{"compound": "IrCo2", "space_group": "P-3m1", "system": "-2.4% uniaxial strain along [0001]", "method": "PBEsol", "remark": "not the ground state", "mean transverse normal strain [%]": 0.487}
{"compound": "orthorhombic LuYZrTa", "space_group": "Pmm2", "system": "at 8 gigapascals", "method": "SevenNet-l3i5 (machine-learned potential)", "average volume per atom [A^3/atom]": 22.8}
{"compound": "rhombohedral Bi3SbTe6", "space_group": "R3m", "system": "-0.5% (001) biaxial strain", "method": "PBE+D3(BJ)", "theoretical band-gap energy [eV]": 0.20}
{"compound": "rhombohedral AgAu3O2", "space_group": "R-3m", "system": "-1.5% (0001) biaxial strain", "method": "PBEsol", "remark": "without LO-TO splitting", "highest phonon wavenumber at q = 0 (without LO–TO splitting) [1/cm]": 559}
{"compound": "cubic Te", "space_group": "Pm-3m", "method": "rSCAN", "average volume per atom [A^3/atom]": 32.4, "experiment": "Te (P3221): volume 33.77 Å³/atom (diffraction)"}
{"compound": "PdSi", "space_group": "F-43m", "system": "at 12 GPa", "method": "r2SCAN", "average DOS within approximately ±0.2 eV of the Fermi level [states/eV per atom]": 0.387, "mean Fermi speed [10⁵ m/s]": 10.82}
{"compound": "SrCaHfPbO6", "space_group": "F-43m", "method": "SevenNet-l3i5 (machine-learned potential)", "wavenumber of the lowest-lying optical phonon at the Brillouin zone centre (negative if imaginary) [1/cm]": -203.9}
{"compound": "InBN2", "space_group": "R3m", "method": "PBEsol", "remark": "without LO-TO splitting", "highest phonon wavenumber at q = 0 (without LO–TO splitting) [1/cm]": 1152}
{"compound": "IrP2", "space_group": "P21/c", "method": "r2SCAN", "average of the 4 shortest interatomic distances from the P site [angstrom]": 2.336}
{"compound": "monoclinic Pb2O3", "space_group": "P21/c", "method": "r2SCAN", "hole effective mass m_h* harmonically averaged over directions [m_0]": 2.234}
{"compound": "1T-SnSe2", "method": "optB88-vdW", "wavenumber of the lowest-lying optical phonon at the Brillouin zone centre (negative if imaginary) [1/cm]": 115.2}
{"compound": "orthorhombic BaSrHf2O6", "space_group": "Pmm2", "method": "r2SCAN", "remark": "doubtful: it includes the strain energy of another functional's geometry", "heat of formation [eV per atom]": -3.72}
{"compound": "cubic Y2FeAlO6", "space_group": "Fm-3m", "method": "PBE", "heat of formation [eV per atom]": -2.64}
{"compound": "TeMoO6", "space_group": "P4/mmm", "method": "r2SCAN", "remark": "doubtful", "average DOS within approximately ±0.2 eV of the Fermi level [states/eV per atom]": 0.047}
{"compound": "CuPt-type InGaP2", "system": "-3.6% (10-10) biaxial strain", "method": "PET-OMat-S+D3(BJ) (machine-learned potential)", "strain energy per atom [meV per atom]": 26.36, "avg. in-plane stress (+ = tension) [GPa]": -5.369}
{"compound": "alpha-CsPbBr3", "system": "+1.5% (111) biaxial strain", "method": "LDA", "theoretical minimum direct band gap [eV]": 1.461}
{"compound": "tetragonal SrAl2SnO6", "space_group": "I-42m", "system": "at 2 gigapascals", "method": "r2SCAN", "hole effective mass m_h* harmonically averaged over directions [m_0]": 1.262}
{"compound": "hexagonal InScO3", "space_group": "P63/mmc", "method": "SevenNet-0 (machine-learned potential)", "wavenumber of the lowest-lying optical phonon at the Brillouin zone centre (negative if imaginary) [1/cm]": 66.93}
{"compound": "Bi4S3Te3", "system": "2D sheet", "method": "PBE", "remark": "doubtful", "ionisation energy [eV]": 5.33}
{"compound": "rhombohedral RbO3Cl", "space_group": "R3m", "system": "+0.8% [1-100] uniaxial strain", "method": "PBE", "c [angstrom]": 9.130, "ρ [g/cm^3]": 2.869, "mean NN distance [angstrom]": 1.821, "shortest Rb nearest-neighbour distance [angstrom]": 3.062, "longest Rb bond length in the first coordination shell [angstrom]": 3.184, "mean transverse normal strain [%]": -0.463, "experiment": "unstrained RbO3Cl (R3m): a = 6.092, c = 8.173 Å (diffraction), density 3.19 g/cm³ (298 K)"}
{"compound": "cubic LiRhZn2", "space_group": "Fm-3m", "method": "PET-OMAD-S (machine-learned potential)", "average volume per atom [A^3/atom]": 13.0}
{"compound": "cubic Ni2AuSn", "space_group": "Fm-3m", "method": "PBE", "lattice parameter a [angstrom]": 6.207, "ρ [g/cm^3]": 12.03, "mean NN distance [angstrom]": 2.688}
{"compound": "orthorhombic Li2MnSiO4", "space_group": "Fmm2", "system": "+1% (100) biaxial strain", "method": "PBEsol", "lattice parameter a [angstrom]": 6.195, "b-axis length [angstrom]": 6.311, "c [angstrom]": 8.585, "ρ [g/cm^3]": 3.184, "mean NN distance [angstrom]": 1.779, "shortest O nearest-neighbour distance [angstrom]": 1.654}
{"compound": "W2MoCrN4", "space_group": "Cm", "method": "PET-OMat-S (machine-learned potential)", "modulus of rigidity (Hill average) [GPa]": 210.2, "VRH-averaged elastic modulus E [GPa]": 523.2, "Voigt-Reuss-Hill Poisson ratio ν_VRH": 0.244, "v_L (polycrystal) [km s⁻¹]": 7.129, "polycrystalline shear wave velocity [km s⁻¹]": 4.146, "Debye temperature from elastic wave velocities [K]": 642.1}
{"compound": "W2Se3Te", "space_group": "P3m1", "system": "-1% biaxial strain in the (0001) plane", "method": "PBE+D3(BJ)", "average volume per atom [A^3/atom]": 20.6}
{"compound": "rhombohedral Ta4CN3", "space_group": "R-3m", "system": "at 2.5 gigapascals", "method": "PBEsol", "lattice parameter a [angstrom]": 3.105, "c [angstrom]": 30.42, "ρ [g/cm^3]": 15.26, "mean NN distance [angstrom]": 2.174, "shortest N nearest-neighbour distance [angstrom]": 2.165, "longest N bond length in the first coordination shell [angstrom]": 2.252}
{"compound": "LiBiO3", "space_group": "R-3c", "method": "SevenNet-0 (machine-learned potential)", "heat of formation [eV per atom]": -1.22}
{"compound": "SiO2", "space_group": "Fddd", "system": "-0.5% biaxial strain in the (001) plane", "method": "BKS (force field)", "average volume per atom [A^3/atom]": 13.7, "experiment": "unstrained SiO2 (P3221): volume 12.55 Å³/atom (diffraction)"}
{"compound": "hexagonal ZnS", "space_group": "P63mc", "system": "+1.6% biaxial strain parallel to (0001), zero out-of-plane strain", "method": "Stillinger-Weber (force field)", "strain energy per atom [meV per atom]": 4.856, "avg. in-plane stress (+ = tension) [GPa]": 2.387}
{"compound": "L21 Co2FeAl", "method": "WC", "mean Fermi speed [10⁵ m/s]": 6.076, "maximum site-projected spin moment [μB]": 2.718, "experiment": "CoFe0.5Al0.5 (Pm-3m): ordered moment 2.68 μB (film, 10 nm, for Fe, 300 K, XMCD sum rules)"}
{"compound": "zinc blende InP", "space_group": "F-43m", "method": "LDA", "modulus of rigidity (Hill average) [GPa]": 33.51, "VRH-averaged elastic modulus E [GPa]": 86.61, "elastic stiffness constant C11 [GPa]": 98.40, "elastic stiffness constant C12 [GPa]": 55.12, "elastic stiffness constant C44 [GPa]": 44.92, "experiment": "shear modulus 34.3 GPa (isotropic average of measured elastic constants), Young's modulus 92 GPa (zincblende, single crystal, 300 K, any direction within (111) plane, derived from measured elastic constants, ultrasound velocity), C11 102.2 GPa (single crystal, 298 K), C12 57.6 GPa (single crystal, 298 K), C44 45.6 GPa"}
{"compound": "RbBr", "space_group": "Pm-3m", "system": "-1% biaxial strain in the (001) plane", "method": "PBEsol+D3(BJ)", "strain energy per atom [meV per atom]": 1.048, "avg. in-plane stress (+ = tension) [GPa]": -0.493}